crystal	space group	case	method	remark	result	experiment
rhombohedral Ba2OsBiO6	R-3	-1.5% strain applied along the [1-100] axis	r2SCAN+D3(BJ)	not the ground state	maximum local spin moment 1.622 μ_B	-
rhombohedral ZnLa2VO6	R-3	-	r²SCAN	-	maximum local spin moment 0.833 μ_B	-
BaMnSn	P4/nmm	-	HISS	-	maximum local spin moment 4.662 μ_B	-
orthorhombic nickel carbodiimide	Cmcm	-	HSE12s	-	maximum local spin moment 1.659 μ_B	-
alpha-AuO2F6	-	at a pressure of 4 GPa	r2SCAN+D3(BJ)-ATM	-	maximum local spin moment 0.332 μ_B	-
GdGa3O6	R3	+2.4% uniaxial strain along [0001]	RS-DDH	-	maximum local spin moment 6.842 μ_B	-
hexagonal manganese(II) oxide	P63mc	using the CdO cell parameters	SCAN	-	maximum local spin moment 4.557 μ_B	unstrained MnO (rhombohedrally distorted rocksalt, antiferromagnetic, Fm-3m): ordered moment 4.55 μB (for Mn, 7.7 K, neutron powder diffraction)
fluorite-type chromium dioxide	Fm-3m	-	WC	-	maximum local spin moment 2.049 μ_B	-
monoclinic CuBi2F8	C2/m	-	B1WC	-	maximum local spin moment 0.812 μ_B	-
trigonal CrTiSi3C5	P3m1	-1% biaxial strain parallel to (0001)	r2SCANh	-	maximum local spin moment 2.039 μ_B; strain energy 3.390 meV per atom; half-trace of the in-plane stress tensor (compression negative) -4.973 GPa	-
hexagonal CsNdS2	P63/mmc	-	PBEsol+U	-	maximum local spin moment 2.968 μ_B	-
Eu4O4SeS	C2/m	-	HSE06	-	maximum local spin moment 5.971 μ_B; ΔE_mix vs. P-3m1 Eu2O2S and P-3m1 Eu2O2Se 5.201 meV per atom	-